Calculated properties

According to MS1, LuInOSe2 in #129 has a volume per atom of 20.8 Å^3/atom. At the r2SCAN+SOC level, BaSrCa2Li in P4/mmm shows an E_f of 0.12 eV per atom. At the HSE03 level, Ti4AgAl5 in #123 (at the lattice parameters of Ni4AgAl5) shows a calculated E_g of 0.00 eV. At the SOGGA level, SrMgZn2Ge2 in P-3m1 (-1.6% biaxial strain in the (0001) plane) shows a density of electronic states g(E) within roughly 0.2 eV on either side of the Fermi level of 0.194 states/eV per atom, a total energy per atom referenced to zero strain of 4.465 meV per atom and a mean in-plane normal stress in the tension-positive convention of -2.494 GPa. At the PBEsol level, ScWN3 in #11 shows a K_0 of 98 GPa. At the r2SCAN+rVV10 level, Rh5Au in #123 shows an E_f of 0.07 eV per atom. According to HSE06, AgCuIn2Te4 in I-42m (-1% biaxial strain in the (001) plane) has a volume per atom of 32.0 Å^3/atom. According to PBEsol, ordered Mg0.5Zn0.5S in #26 has a volume per atom of 20.9 Å^3/atom. According to PBEsol, Cu2InAlSSe3 in #1 has a conduction-band effective mass of 0.07 m0. At the PET-OMat-S (machine-learned potential) level, NbV2Al in #139 shows a volume per atom of 15.3 Å^3/atom. At the HSE06+D3 level, LaHBrI in #160 shows a lowest optical-branch frequency at the BZ center (negative for an imaginary mode) of 81.02 1/cm. In the lab, unstrained Si (Fd-3m) shows a volume of 20.02 Å³/atom (300 K, diffraction). At the r2SCAN level, bct Si in #139 (uniaxial strain ε = +0.75% along [001]) shows a volume per atom of 21.3 Å^3/atom. At the PBEsol level, MgLaCuP2 in #156 (biaxial ε_∥ = -1.6%, (11-20) plane) shows a volume per atom of 19.6 Å^3/atom. According to HSE06, NbTa2MoB4 in #38 has a calculated E_g of 0.00 eV. At the MACE-MPA-0 (machine-learned potential) level, Hg3Zn3S2Te4 in #156 shows a K_0 of 42 GPa. At the rev-vdW-DF2 level, TeSePtS6 in Cm shows a reciprocal of the direction-averaged inverse hole effective mass of 0.786 m0 and a highest phonon frequency at q = 0 for the cell used in the calculation of 328.2 1/cm.